First-principles data

[LDA] orthorhombic PbTiO3 (lead titanium oxide) in No. 38: average volume per atom = 12.0 Å³/atom [measured: PbTiO3 (P4mm): volume 12.67 Å³/atom (158 K, diffraction)]
[r²SCAN] orthorhombic Ir3RuRh6Ni2Al12 in No. 42: average volume per atom = 13.0 Å³/atom
[PBE] MgZn in C2/m: average volume per atom = 18.2 Å³/atom
[PBE+rVV10L] 4H-Ag: average volume per atom = 17.4 Å³/atom [measured: volume 18.04 Å³/atom (diffraction)]
[PET-OMAD-S (machine-learned potential)] Cd3Hg2Se5 in I-4m2: average volume per atom = 28.4 Å³/atom
[PBE] B1 LiCl: average volume per atom = 17.1 Å³/atom [measured: volume 17.00 Å³/atom (diffraction)]
[PBEsol] rhombohedral Cs2NaGaCl6 (cesium sodium gallium chloride) in No. 166: average volume per atom = 27.7 Å³/atom
[MACE-MPA-0 (machine-learned potential)] cubic Cd in No. 225: average volume per atom = 22.6 Å³/atom [measured: Cd (P63/mmc): volume 21.59 Å³/atom (diffraction)]
[MACE-MPA-0 (machine-learned potential)] tetragonal LuSi2TaO8 in No. 119: average volume per atom = 11.1 Å³/atom
[PBEsol] Ca3CO in Pm-3m: average volume per atom = 17.9 Å³/atom
[PBEsol+D3] CuAu-I ordered In0.5Ga0.5As: average volume per atom = 25.0 Å³/atom
[SevenNet-0 (machine-learned potential)] Au2InSnBi2 in R3m: average volume per atom = 28.0 Å³/atom